First-principles data

Ta2CN (space group P-62m), 2 + 2 superlattice | r2SCAN | average volume per atom: 11.8 A^3/atom
Cs2SnGeI4Br2 (space group Pmmm), 1 + 1 superlattice | PET-OMat-S (machine-learned potential) | average volume per atom: 43.4 A^3/atom
CdNiO2 (space group P3m1, #156) | HSE06 | calculated bandgap energy: 0.00 eV
PdNiSi2 (space group Pmmn, #59) | r2SCAN | mean density of states in a window of roughly ±0.4 eV centred on E_F: 0.264 states/eV per atom
NbTaSi4 (space group F222) | PBE | crystal density: 7.224 g/cm3 | ⟨d_NN⟩: 2.553 Å | unit-cell parameter a: 4.806 Å | b-axis lattice constant: 8.514 Å | lattice constant c: 8.677 Å | mean Nb–neighbor distance (14 nearest neighbors): 2.885 Å
WVSe2Te2 (space group P3m1) | LDA | heat of formation: -0.41 eV/atom
MgCuO2 (space group P-6m2, #187) | PBEsol | crystal density: 4.609 g/cm3 | ⟨d_NN⟩: 2.015 Å | unit-cell parameter a: 3.490 Å | lattice constant c: 4.095 Å | mean Cu–neighbor distance (5 nearest neighbors): 2.028 Å
CoNi3Al4Si4 (space group Cm, #8), 2 + 2 superlattice | MACE-MPA-0 (machine-learned potential) | shear modulus (VRH average): 39.87 GPa | VRH Young's modulus: 109.1 GPa | largest normal-mode wavenumber at the simulation cell's Brillouin-zone center: 342.1 1/cm | ν_H: 0.368 | polycrystalline P-wave velocity: 6.512 km/s | polycrystalline shear wave velocity: 2.978 km/s
PtO2, sheet, two layers, parallel, O over a deeper O | LDA | electron affinity (EA): 5.46 eV
iron(II) bromide (FeBr2), isolated sheet | LDA | mean density of states in a window of roughly ±0.2 eV centred on E_F: 1.022 states/eV per atom | spin polarization around the Fermi energy: -100 % | maximum spin magnetic moment on a single atom: 3.443 μB
CoPdPtNi2 (space group Pm, #6), 1 + 1 superlattice | r2SCAN | mean density of states in a window of roughly ±0.4 eV centred on E_F: 0.957 states/eV per atom | spin polarization around the Fermi energy: -65.96 % | maximum spin magnetic moment on a single atom: 2.028 μB
ordered K0.5Li0.5Ta0.5Nb0.5O3 (space group R3, #146), 1 + 1 superlattice | PBE | hole effective mass (harmonic mean over directions): 1.827 m_e
LaTeF (space group P6_3mc, #186) | PBEsol | calculated bandgap energy: 1.45 eV
Ge2Sb2S5, isolated sheet, two layers, turned 180°, S over a deeper S | GLLB-SC | calculated bandgap energy: 0.95 eV
GST124 (GeSb2Te4), isolated sheet | HSE06 | calculated bandgap energy: 0.67 eV
Cs2SnBr3Cl3 (space group R-3m, #166), 2 + 2 superlattice | PET-MAD-S 1.6 (machine-learned potential) | heat of formation: -1.69 eV/atom
Hf4CN (space group I-4m2, #119) | MACE-MPA-0 (machine-learned potential) | heat of formation: -0.97 eV/atom
Fe2Co2NiPt (space group P4mm), 1 + 1 superlattice | PBEsol | mean density of states in a window of roughly ±0.4 eV centred on E_F: 1.182 states/eV per atom | spin polarization around the Fermi energy: -51.94 % | maximum spin magnetic moment on a single atom: 2.610 μB
SnBiSbTe4, sheet, two layers, turned 180°, Te over Te | rVV10 | unit-cell parameter a: 4.439 Å | ⟨d_NN⟩: 3.132 Å | height difference Δz between the highest and lowest atoms: 26.55 Å | centre-to-centre interlayer spacing: 15.18 Å
tungsten disulfide (WS2), isolated sheet | PBEsol | electron affinity (EA): 3.80 eV
cadmium chloride (CdCl2), isolated sheet, two layers, turned 180°, Cl over Cl | r2SCAN+D3(BJ) | calculated smallest direct gap: 4.510 eV
ordered CsI0.5Br0.5 (space group Pmma, #51), 4 + 4 superlattice | PBEsol | mean Br–neighbor distance (8 nearest neighbors): 3.745 Å
ordered Cd0.5Hg0.5O (space group P3m1, #156) | PBE (remark: doubtful: it includes the strain energy of another functional's geometry) | heat of formation: -0.57 eV/atom
tetragonal tungsten trioxide (space group P4/nmm, #129) | r2SCAN | average volume per atom: 13.9 A^3/atom [measured: volume = 13.83 Å³/atom (diffraction)]